DFT results

Cs2InH4F (space group P4/mmm) by SevenNet-0 (machine-learned potential) => E_f -0.65 eV atom⁻¹
tetragonal Zr2W3TiC6 (space group P4mm), +1% biaxial strain in the (100) plane by vdW-DF => computed electronic band gap 0.00 eV
zinc-blende tantalum(IV) carbide by r²SCAN => density of states within about 0.2 eV of the Fermi energy 0.318 states/eV per atom, average band velocity magnitude at E_F 7.666 10⁵ m/s
tetragonal ZrGeO4 (zirconium orthogermanate) (space group I4_1/a) by rigid-ion Morse (force field) => atomic volume 10.5 A^3/atom [measured: volume 10.41 Å³/atom (diffraction)]
ZnCdNbN3 (space group Cm) by SevenNet-0+D3(BJ) (machine-learned potential) => frequency of the lowest Γ-point optical mode (negative values denote imaginary frequencies) 49.97 1/cm
monoclinic C5FeO5 (space group C2/c) by mTASK (remark: doubtful) => average electron effective mass 5.09 m_0
tetragonal MgMn2Rh3 (space group P4/mmm) by PET-OMat-S (machine-learned potential) => compression modulus 142 GPa
trigonal ordered SnS0.5Se1.5 (space group P3m1), on the lattice of W2SSe3 by r2SCAN-L => computed electronic band gap 0.00 eV
rhombohedral TaCu (space group R-3m) by BLYP => density of states within about 0.2 eV of the Fermi energy 0.809 states/eV per atom, average band velocity magnitude at E_F 5.209 10⁵ m/s, relative energy E_rel vs. the CsCl-type polymorph 29.57 meV/atom
tetragonal Mg3Y4Ag (space group P4/mmm) by PET-MAD-S 1.6 (machine-learned potential) (remark: without LO-TO splitting) => highest-frequency Γ mode without LO–TO splitting 230 1/cm
hexagonal BaAs (space group P6_3/mmc) by MACE-MPA-0 (machine-learned potential) => atomic volume 36.1 A^3/atom
Zn3Al2S5Se (space group R3), +1% biaxial strain in the (0001) plane by PBEsol => atomic volume 21.1 A^3/atom
monoclinic Rh5Ge (space group C2/m) by PBEsol => atomic volume 13.6 A^3/atom
monoclinic CaMg2Hg3O6 (space group C2/m) by PBEsol => a-axis length 5.744 angstrom, b-axis length 9.961 angstrom, cell parameter along the c axis 6.331 angstrom, crystal density 7.550 g/cm^3, mean NN distance 2.023 angstrom, angle β between the conventional lattice vectors a and c 107.3 °
monoclinic Hf3Zr2N4 (space group C2/m), at 5 GPa by r²SCAN => density of states within about 0.2 eV of the Fermi energy 0.335 states/eV per atom
PbGe4SiN8 (space group I-4) by PBEsol => computed minimum direct band gap 1.254 eV
triclinic C14H10N4O4 (space group P-1) by HSE06+D3(BJ) => computed electronic band gap 4.26 eV
orthorhombic CaCuP (space group Amm2) by EV93 => density of states within about 0.4 eV of the Fermi energy 0.246 states/eV per atom
cubic Pd2MnGa (space group Fm-3m), on the lattice of Co2MnGa by LDA => total magnetic moment per atom 0.90 μ_B/atom
orthorhombic Sr2LiAuP2 (space group Pmm2) by PBEsol => E_f -0.93 eV atom⁻¹
SrMnCl4 (space group P2/m) by PBEsol (remark: doubtful: it includes the strain energy of another functional's geometry) => E_f -1.72 eV atom⁻¹
monoclinic MgSnGeO5 (space group C2/c) by LDA (remark: doubtful: it includes the strain energy of another functional's geometry) => E_f -2.22 eV atom⁻¹
Hf10PdPt (space group C2/m) by PBEsol => E_f -0.24 eV atom⁻¹
orthorhombic AgC2N3 (silver(I) dicyanamide) (space group Pnma), at 4 GPa by M06-HF => computed minimum direct band gap 10.75 eV